Calculated properties

fcc copper, (001) surface plane, 8.9 Å film
functional: DFT-PBEsol
electron work function: 4.6 eV
lab value: work function = 4.59 eV (fcc, single crystal, (001) face)

YAl2N3 (space group P21/m), (100) surface, 5.6 Å film
functional: DFT-r2SCAN
electron work function: 2.9 eV

vanadium aluminum carbide MAX phase (space group P6<sub>3</sub>/mmc), (10-10) surface plane, 10.1 Å film
functional: DFT-PBE
electron work function: 3.9 eV

PtNiSi2 (space group P4mm), (110) surface, 6.9 Å film
functional: DFT-PBE
electron work function: 5.0 eV

NaSnS<sub>2</sub> (space group R-3m), (11-20) surface plane, 5.8 Å film
functional: DFT-PBEsol
electron work function: 4.6 eV

CoTi, (110) film, about 12 Å thick, with Ga for the outermost Ti
functional: DFT-PBEsol
electron work function: 4.9 eV

LaIrSi<sub>3</sub> (space group I4mm), (100) surface plane, 8.6 Å film
functional: DFT-PBE
electron work function: 4.0 eV

fluorite-type cobalt disilicide (space group Fm-3m), (111) surface plane, 6.1 Å film
functional: DFT-PBE
electron work function: 5.0 eV
lab value: CoSi2 (Fm-3m): work function = 4.4 eV (approximate mid-value of reported values)

WMo3 (space group Cmmm), (010) surface, 11.1 Å film
functional: WC
electron work function: 4.3 eV

rock salt lanthanum phosphide, (110) surface plane, 12.7 Å film
functional: DFT-PBE
electron work function: 3.2 eV

TiVSi4 (space group F222), (110) surface, 8.1 Å film
functional: DFT-PBE
electron work function: 4.1 eV

Hf2Zr3C2N3 (space group Immm), (010) surface, 6.8 Å film
functional: DFT-PBEsol
electron work function: 2.7 eV

FePS3 (space group C2/m), sheet, 2 layers
functional: rev-vdW-DF2
electron work function: 5.4 eV
lab value: FePS3 (layered van der Waals crystal, C2/m): work function = 4.9 eV ((001) face, UPS)

fcc iridium, (001) surface plane, 3.8 Å film
functional: DFT-PBE
electron work function: 5.7 eV
lab value: work function = 5.67 eV (fcc, single crystal, (001) face)

VTaTe<sub>4</sub> (space group P2/m), sheet, 1 layer
functional: DFT (LDA)
electron work function: 4.7 eV

Sr<sub>3</sub>CrN<sub>3</sub> (space group P6<sub>3</sub>/m), (0001) surface plane, 7.9 Å film
functional: DFT-PBE
remark: doubtful
electron work function: 2.6 eV

Zn<sub>2</sub>Al<sub>3</sub> (space group Immm), (001) surface plane, 21.2 Å film
functional: optB88-vdW
electron work function: 4.3 eV

PtCoO2 (space group R-3m), (11-20) surface, 7.0 Å film
functional: PBE+U
electron work function: 4.4 eV

Ni2GeSi (space group Pmm2), (110) surface, 4.5 Å film
functional: DFT-PBE
electron work function: 4.6 eV

C49 titanium disilicide, (001) surface plane, 5.4 Å film
functional: DFT-PBEsol
electron work function: 4.3 eV
lab value: TiSi2 (Fddd): work function = 3.95 eV

InSbSe<sub>3</sub>, neutral In vacancy in a sheet, 35-atom cell
functional: DFT-r2SCAN
remark: doubtful
electron work function: 6.1 eV

Zr<sub>2</sub>NbN<sub>3</sub> (space group P-3m1), (10-10) surface plane, 5.5 Å film
functional: DFT-PBEsol
electron work function: 3.8 eV

ZrNb<sub>3</sub>C<sub>4</sub> (space group R-3m), (11-20) surface plane, 4.8 Å film
functional: DFT-PBEsol
electron work function: 3.8 eV

tungsten digermanide (space group I4/mmm), (001) surface plane, 4.1 Å film
functional: DFT-PBE
electron work function: 4.5 eV